Simulation summary

Crystal; Space group; measured; Theory; Remark; Result
Cu2CdSiSe2S2; C2; -; hybrid DFT (HSE06); -; "computed minimum direct band gap 1.87 eV; computed band gap with SOC 1.84 eV"
chalcopyrite lithium indium ditelluride; -; band gap 1.46 eV (chalcopyrite); hybrid DFT (HSE06); -; "computed minimum direct band gap 2.26 eV; computed band gap with SOC 1.97 eV"
In6TeO12; R-3; -; hybrid DFT (HSE06); -; computed minimum direct band gap 2.87 eV
ScSeBr; Pmmn; -; hybrid DFT (HSE06); -; "computed minimum direct band gap 2.38 eV; computed band gap with SOC 2.23 eV"
NaMg(SO4)F; C2/c; -; hybrid DFT (HSE06); -; computed minimum direct band gap 7.88 eV
Hg3TeS2; C2; -; r²SCANh; -; "computed minimum direct band gap 1.83 eV; computed band gap with SOC 1.79 eV; crystallographic density Dx 7.70 g/cm³; energy above the lowest-energy combination of other phases 33 meV/atom"
InGaN2; I-42d; In0.5Ga0.5N (alloy, wurtzite, P63mc): band gap 1.75 eV (film, 295 K, optical absorption); hybrid DFT (HSE06); -; "computed minimum direct band gap 1.50 eV; computed band gap with SOC 1.50 eV"
Ge3As2P; C2/m; -; hybrid DFT (HSE06); -; "computed minimum direct band gap 0.91 eV; computed band gap with SOC 0.85 eV"
BiTa3O9; Pnma; -; hybrid DFT (HSE06); -; "computed minimum direct band gap 4.13 eV; computed band gap with SOC 4.00 eV; crystallographic density Dx 9.43 g/cm³; energy above the lowest-energy combination of other phases 22 meV/atom"
magnesium bismuthate; P4_2/mnm; optical gap 1.8 eV (diffuse reflectance); hybrid DFT (HSE06); -; "computed minimum direct band gap 1.21 eV; crystallographic density Dx 7.91 g/cm³; energy above the lowest-energy combination of other phases 54 meV/atom"
strontium orthogermanate; Pna2_1; -; hybrid DFT (HSE06); -; computed minimum direct band gap 5.47 eV
Ba2TmGaSe5; Cmc21; -; DFT (r2SCAN); 4f levels left out; computed minimum direct band gap 1.51 eV